HSE06 run on Rb2AuCl in R-3m, Br on the Cl site (Br(Cl)), substitution level 1/7 finished: unit cell dimension a = 4.857 Å, lattice parameter c = 24.28 Å, average of the 6 shortest interatomic distances from the doping site = 3.455 Å, lattice volume change on a per-atom basis = 1.065 %
r2SCAN run on Sn2Ge3 in Cm, Bi on the Sn site (Bi(Sn)) (site 1 of 4), substitution level 1/12 finished: unit cell dimension a = 7.441 Å, cell parameter along the b axis = 4.292 Å, lattice parameter c = 17.76 Å, average of the 4 shortest interatomic distances from the doping site = 2.816 Å, lattice volume change on a per-atom basis = 1.661 %
r2SCAN run on HfTaNb2S8, Te on the S site (Te(S)) (next to 2 Nb and 1 Ta) in a sheet, substitution level 1/24 finished: unit cell dimension a = 3.462 Å, cell parameter along the b axis = 11.99 Å, thickness between the outermost atoms = 3.629 Å, average of the 3 shortest interatomic distances from the doping site = 2.801 Å, areal strain based on area per atom = 0.607 %
HSE06 run on TlAlI4 in P2_1/c, Te on the I site (Te(I)) (site 1 of 4), substitution level 1/16 finished: unit cell dimension a = 8.515 Å, cell parameter along the b axis = 8.345 Å, lattice parameter c = 16.37 Å, average distance from the impurity site to its closest neighbour = 2.588 Å, lattice volume change on a per-atom basis = 2.736 %
r2SCAN run on rhombohedral K2ScTlCl6 in #146, rubidium incorporated on the potassium sublattice (site 1 of 2), sublattice concentration 1/8 finished: unit cell dimension a = 7.619 Å, lattice parameter c = 18.87 Å, average of the 6 shortest interatomic distances from the doping site = 3.355 Å, lattice volume change on a per-atom basis = -0.043 %
r2SCAN run on Zn2Sn2PSb3 in C2 finished: unit cell dimension a = 13.71 Å, cell parameter along the b axis = 6.165 Å, lattice parameter c = 6.143 Å
r2SCAN run on MnNi2Al3 in P4/mmm, Hg on the Al site (Hg(Al)) (13-fold site), substitution level 1/12 finished: unit cell dimension a = 2.838 Å, lattice parameter c = 9.530 Å, average of the 13 shortest interatomic distances from the doping site = 2.764 Å, lattice volume change on a per-atom basis = 3.005 %
PBEsol run on IrNi6Cu in P4/mmm finished: unit cell dimension a = 3.545 Å, lattice parameter c = 6.985 Å
r2SCAN run on Li2HgSnTe4 in I-42m, Pb on the Sn site (Pb(Sn)), substitution level 1/4 finished: unit cell dimension a = 6.432 Å, lattice parameter c = 12.82 Å, average of the 4 shortest interatomic distances from the doping site = 2.869 Å, lattice volume change on a per-atom basis = 0.574 %
r2SCAN+D3(BJ) run on 1T-TaS2 in P-3m1, La substituting for Ta, 1 in 9 finished: unit cell dimension a = 3.475 Å, lattice parameter c = 5.866 Å, average of the 6 shortest interatomic distances from the doping site = 2.749 Å, lattice volume change on a per-atom basis = 5.668 %
r2SCAN run on NaScP2S6 in Fdd2, Mg on the Sc site (Mg(Sc)), substitution level 1/4 finished: unit cell dimension a = 8.317 Å, cell parameter along the b axis = 11.21 Å, lattice parameter c = 21.71 Å, average of the 6 shortest interatomic distances from the doping site = 2.599 Å, lattice volume change on a per-atom basis = -0.274 %
HSE06 run on SrZn2P2 in P-3m1 finished: unit cell dimension a = 4.101 Å, lattice parameter c = 7.111 Å, density = 4.494 g cm⁻³, mean nearest-neighbour distance = 2.586 Å, minimum interatomic distance = 2.466 Å; vs measured: a = 4.1 Å (powder, Guinier X-ray diffraction)
r2SCAN run on In8PCAs6 in Amm2, intermediate pair finished: unit cell dimension a = 8.380 Å, cell parameter along the b axis = 8.383 Å, lattice parameter c = 23.93 Å, minimum C–C separation = 6.026 Å
r2SCAN+D3(BJ) run on 2H-MoSe2 in P6_3/mmc finished: unit cell dimension a = 3.301 Å, lattice parameter c = 13.01 Å; vs measured: a = 3.29, c = 12.89 Å (2H)
r2SCAN run on RuSn4 in Ccce finished: unit cell dimension a = 6.287 Å, cell parameter along the b axis = 12.11 Å, lattice parameter c = 6.290 Å, density = 7.985 g cm⁻³, mean nearest-neighbour distance = 2.727 Å, minimum interatomic distance = 2.727 Å
r2SCAN run on TaAs in I41md, Ti substituting for Ta, 1 in 18 finished: unit cell dimension a = 3.439 Å, lattice parameter c = 11.72 Å, average of the 6 shortest interatomic distances from the doping site = 2.595 Å, lattice volume change on a per-atom basis = -0.171 %
r2SCAN run on CaLa2Si2 in P4/mbm, Zn on the Si site (Zn(Si)), substitution level 1/12 finished: unit cell dimension a = 7.852 Å, lattice parameter c = 4.516 Å, average distance from the impurity site to its closest neighbour = 2.490 Å, lattice volume change on a per-atom basis = 0.492 %
r2SCAN run on Ba2CuAuO4 in P4/mmm finished: unit cell dimension a = 3.826 Å, lattice parameter c = 9.218 Å
r2SCAN run on Ni5ZnP in P4/mmm, C on the P site (C(P)), substitution level 1/4 finished: unit cell dimension a = 3.522 Å, lattice parameter c = 6.182 Å, average of the 8 shortest interatomic distances from the doping site = 2.082 Å, lattice volume change on a per-atom basis = -2.520 %
r2SCAN run on Cu3Al4 in R-3m, Sn on the Al site (Sn(Al)) (next to 6 Al and 6 Cu), Sn doping level: 6.25% finished: unit cell dimension a = 2.816 Å, lattice parameter c = 43.09 Å, average of the 12 shortest interatomic distances from the doping site = 2.763 Å, lattice volume change on a per-atom basis = 2.592 %
HSE06 run on Mg2AgAlS4 in I-42m finished: unit cell dimension a = 5.726 Å, lattice parameter c = 10.76 Å, density = 2.933 g cm⁻³, mean nearest-neighbour distance = 2.347 Å, minimum interatomic distance = 2.258 Å
r2SCAN run on Y5Ge3O in P6_3/mcm, Lu on the Y site (Lu(Y)) (8-fold site), substitution level 1/20 finished: unit cell dimension a = 8.422 Å, lattice parameter c = 6.271 Å, average of the 8 shortest interatomic distances from the doping site = 3.023 Å, lattice volume change on a per-atom basis = -0.489 %
r2SCAN run on In4N2PSb in P1 finished: unit cell dimension a = 3.831 Å, cell parameter along the b axis = 6.922 Å, lattice parameter c = 7.052 Å, density = 5.974 g cm⁻³, mean nearest-neighbour distance = 2.304 Å, mean separation ⟨d⟩ between antimony and its 4 closest neighbors = 2.752 Å
r2SCAN run on VPd2Ag in P4/mmm, Pt on the Pd site (Pt(Pd)), substitution level 1/16 finished: unit cell dimension a = 2.772 Å, lattice parameter c = 7.807 Å, average of the 12 shortest interatomic distances from the doping site = 2.772 Å, lattice volume change on a per-atom basis = 0.104 %